## BeZn<sub>3</sub>S<sub>4</sub> (Pmm2)
r2SCAN meta-GGA results
formation energy per atom: -1.02 eV per atom

## cotunnite-type PbBr2 (Pnma)
HSE06 hybrid DFT results
computed E<sub>g</sub>^dir: 4.14 eV
measured: band gap = 4.1 eV (8 K, two-photon excitation spectroscopy)

## SnPdY (Pnma)
r2SCAN meta-GGA results
net magnetization: 0.00 μB/atom

## CsMgH3 (R-3m), carriers: holes
PBEsol, with HSE06's band energies results
relative contribution of acoustic modes to the resistivity of holes, to the nearest 5%: 10 %
hole density-of-states effective mass (HSE06 bands): 3.19 mₑ

## ZnNa<sub>2</sub>Ge<sub>5</sub> (I-42d)
HSE06 hybrid DFT results
computed bandgap energy: 0.99 eV

## ThMn2Al3 (P6/mmm), double counting: fixed, kelvin: 600
PBEsol+DMFT at 600 K with a fixed double counting results
magnetic-ion character at the poorer band edge in DMFT, set to 0 if gapless or if a wide band determines the gap: 0.0 %

## alpha-AlF<sub>3</sub> (R-3c)
r2SCAN meta-GGA results
net magnetization: 0.00 μB/atom

## NiCo<sub>2</sub>Ti (P4/mmm)
r2SCAN meta-GGA results
net magnetization: 0.45 μB/atom

## Rb<sub>2</sub>N<sub>3</sub>Br (I4/mcm)
r2SCAN meta-GGA results
formation energy per atom: -0.78 eV per atom

## Nb2PtSe6 (C2/m)
r2SCAN+D4 results
net magnetization: 0.00 μB/atom

## TlCsCl<sub>2</sub> (Pm)
r2SCAN meta-GGA results
cell volume per atom: 36.1 Å3/atom

## TiLaGe (P4/nmm)
r2SCAN meta-GGA results
cell volume per atom: 23.9 Å3/atom

## LiV2ReO9 (P-3m1)
r2SCAN meta-GGA results
ε(0): 6.8

## BaZr2Se4 (P21/m)
r2SCAN+rVV10 results
spin polarization of the current (negative for minority spin): 0.0 %
Fermi velocity (RMS average): 3.88 10⁵ m/s
min. plasma freq. over all directions: 1.03 eV
resistivity × mean free path (ρλ): 28.9 10⁻¹⁶ Ω m²
resistivity–mean free path product along the most favorable axis: 19.1 10⁻¹⁶ Ω m²
resistivity scaling figure of merit ρ<sub>0</sub> × λ (worst axis): 123.7 10⁻¹⁶ Ω m²

## BiLaTe (P4/nmm)
r2SCAN meta-GGA results
theoretical density: 7.96 g/cm³
energy relative to competing phases: -78 meV/atom
cohesive energy per atom: 4.25 eV per atom
density of states at the Fermi level: 0.11 per eV per atom

## InSbTe (P3m1), wavelength: 532, thickness: 10
DFT (PBE) results
lowest of the three principal plasma energies: 7.08 eV
power reflection coefficient at 532 nm: 82 %
−ε<sub>1</sub>/ε<sub>2</sub> at 532 nm: 1.95
CIELAB lightness: 93
colour coordinate a*: 0.00
CIELAB b*: 0.00